First-principles data

| formula | space group | system | theory | volume [Å³/atom] | lab value |
|---|---|---|---|---|---|
| calcium tungstate (CaWO₄) | I4₁/a | - | GGA-PBEsol | 12.8 | volume 13.02 Å³/atom (298 K, diffraction) |
| Ti₂ON | P6̄2m | 2 + 2 superlattice | SevenNet-l3i5 (machine-learned potential) | 10.6 | - |
| IrSn₂ | Fm3̄m | - | DFT-LDA | 20.7 | volume 21.22 Å³/atom (diffraction) |
| wurtzite-derived Mg₂PN₃ | - | - | HSE06 hybrid DFT | 10.7 | volume 10.87 Å³/atom (diffraction) |
| B2 HfRu | Pm3̄m | - | DFT-LDA | 16.1 | volume 16.77 Å³/atom (diffraction) |
| NiPtAl4 | P4/mmm | 1 + 1 superlattice | GGA-PBEsol | 16.0 | - |
| Fe₄Pt₆CoNi | P4/mmm | 1 + 1 superlattice | r2SCAN meta-GGA | 13.7 | - |
| Ga2Al2P3Sb | P3m1 | - | MACE-MPA-0 (machine-learned potential) | 22.9 | - |